Computed values

At the r²SCAN level, ordered Ga0.5Al0.5N (P3m1) (+3% biaxial strain parallel to (0001), zero out-of-plane strain) shows a theoretical band gap of 2.70 eV.

At the PBE level, Ba2SrZr3O9 (Cmmm) shows a formation energy of -3.28 eV/atom.

At the rev-vdW-DF2 level, Pb2BiTaO6 (Pmm2) shows a hole mass (harmonic mean over directions) of 1.406 m_e.

At the revPBE level, Ga2PAs (Cm) shows a theoretical band gap of 0.52 eV. Experiment gives Ga2PAs (alloy, F-43m) a band gap of 2.0 eV (300 K).

At the PBEsol level, B3NP2 (P3m1) (+1.5% strain along the [11-20] axis, no transverse cell relaxation) shows a hole mass (harmonic mean over directions) of 0.354 m_e.

According to PBE, an isolated sheet of nickel dichloride (in-plane strain: -1.2%, biaxial) (remark: without LO-TO splitting) has a highest zone-center phonon of 275 cm-1.

At the PBE+D3(BJ) level, antimony sulfide iodide (Pnma) (+0.75% strain applied along the [001] axis) shows a volume of 28.9 Å³/atom. Experiment gives unstrained SbSI (Pnma) a volume of 29.49 Å³/atom (diffraction).

At the SCAN level, Mn2PtNiSb2 (P-62m) shows a density of states within about 0.4 eV of the Fermi level of 0.421 states/eV per atom, a spin polarisation near the Fermi level of 0.21 % and a largest spin moment on one atom of 4.047 μB.